Computed values

Q: What does r²SCAN give for the (301) surface of SrPd3Ti4O12 (space group Im-3) (remark: may be polar)?
A: The γ_surf is 1.19 J/m2.

Task: estimate the r²SCAN result for the (101) surface of AlHfTaO6 (space group Pbcn).
Answer: γ_surf 1.45 J/m2

Q: What does r²SCAN+rVV10 give for the (101) TcCd8Hg3Te8Se4 surface (space group Cm, no. 8) (remark: may be polar)?
A: The γ_surf is 0.42 J/m2.

Q: What does r²SCAN give for Heusler MnPd2Sb (space group Fm-3m, no. 225)?
A: The volume per atom is 16.7 Å3/atom.
In experiments on it, the volume is 16.48 Å³/atom (diffraction).

Task: estimate the HSE06, as a correction to r²SCAN result for the (110) surface of Al2HfO5 (space group Cmcm) (against: GaAs) (remark: a learned potential puts a cut that couldn't be used 0.23 J/m² lower; the crystal distorts in a learned potential).
Answer: HSE06 ionization potential 7.36 eV and depth of the HSE06 conduction band minimum below the vacuum level 0.54 eV

Q: What does HSE06, as a correction to r²SCAN+rVV10 give for the (112) GaAc2N3 surface (space group Cmcm, no. 63) (remark: about 1.4 eV more on a face of like energy; the crystal distorts in a learned potential)?
A: The HSE06 ionisation potential (IP) for the lowest-energy facet is 3.22 eV and the depth of the HSE06 conduction band minimum below the vacuum level is 1.21 eV.

Q: What does r²SCAN give for AuSc2N (space group R-3m, no. 166)?
A: The formation energy from the elements is -1.33 eV per atom.

Task: estimate the r²SCAN result for ZnCo4MgB4 (space group P2/c, no. 13).
Answer: incompressibility 144 GPa